DFT results

[GGA-PBEsol] Ti3SrBa2O9 in Amm2: volume = 12 Å³ per atom
[r²SCAN] MgZn2Se3 in Imm2, +1.5% uniaxial strain along [001]: volume = 24 Å³ per atom
[GGA-PBE] SrZrO3 in Imma: volume = 14 Å³ per atom; vs measured: SrZrO3 (Pnma): volume = 13.79 Å³/atom (diffraction)
[GGA-PBE] ordered KCl0.5Br0.5 in P4/mmm, P = 4.5 GPa: volume = 29 Å³ per atom
[PET-OMAD-S (machine-learned potential)] SnAlZr4 in P-6m2: volume = 21 Å³ per atom
[MACE-MPA-0 (machine-learned potential)] ordered W0.5Mo0.5O3 in P4mm, biaxial ε∥ = +1%, (001) plane: volume = 15 Å³ per atom
[GGA-PBEsol] Nb3W in Pmma: volume = 17 Å³ per atom
[GGA-PBEsol] ordered Zr0.25Ti0.75O2 in Pm, uniaxially strained by +1% along [100]: volume = 18 Å³ per atom